WN (tungsten mononitride) (space group P6$_{3}$mc), -1.2% biaxial strain in the (10-10) plane / GGA-PBEsol / mean atomic volume: 11.5 Å³ per atom; vs expt.: unstrained WN (P-6m2): volume = 10.23 Å³/atom (diffraction)
beryllium zinc selenide (BeZn$_{3}$Se$_{4}$) (space group P3m1) / PBEsol+D3(BJ) / mean atomic volume: 20.4 Å³ per atom
Sn$_{2}$Si$_{3}$Ge$_{5}$ (space group I$\bar{4}$m2) / MACE-MPA-0 (machine-learned potential) / mean atomic volume: 24.4 Å³ per atom
NaAgClBr (space group R3m), +2% biaxial strain in the (0001) plane / MACE-MPA-0 (machine-learned potential) / mean atomic volume: 25.2 Å³ per atom
HfTe$_{2}$ (hafnium ditelluride) (space group P6$_{3}$/mmc) / rVV10 / mean atomic volume: 31.6 Å³ per atom
lanthanum iron scandium oxide (La$_{2}$FeScO$_{6}$) (space group P4/mmm) / GGA-PBEsol / mean atomic volume: 12.0 Å³ per atom
BiAlPAs (space group P3m1) / GGA-PBE / mean atomic volume: 28.6 Å³ per atom
Sr5Co2RuO10 (space group I4/mmm) / PBE+U / mean atomic volume: 14.0 Å³ per atom
niobium molybdenum cobalt silicide (NbMoCo$_{2}$Si$_{2}$) (space group Pmn2$_{1}$) / GGA-PBE / mean atomic volume: 13.0 Å³ per atom
Pt$_{4}$GeSi$_{3}$ (space group Pm), +1% uniaxial strain along [010] / GGA-PBE / mean atomic volume: 15.8 Å³ per atom
Sn$_{2}$NF$_{4}$I (space group Pmmm) / PET-MAD-S 1.6 (machine-learned potential) / mean atomic volume: 22.8 Å³ per atom
magnesium zinc oxide (MgZn$_{5}$O$_{6}$) (space group P$\bar{3}$m1), -3% uniaxial strain along [11-20] / PET-OMAD-S (machine-learned potential) / mean atomic volume: 9.5 Å³ per atom
Cd$_{3}$SeTe$_{2}$ (space group Cm) / Stillinger-Weber (force field) / mean atomic volume: 31.8 Å³ per atom
indium aluminum gallium selenide (In$_{6}$AlGaSe$_{8}$) (space group Amm2) / MACE-MPA-0 (machine-learned potential) / mean atomic volume: 29.4 Å³ per atom
TaNbO5 (space group Pmn21), +0.5% uniaxial strain along [010] / MACE-MPA-0 (machine-learned potential) / mean atomic volume: 14.5 Å³ per atom
MoCrS4 (space group P-6m2) / SevenNet-0+D3(BJ) (machine-learned potential) / mean atomic volume: 16.3 Å³ per atom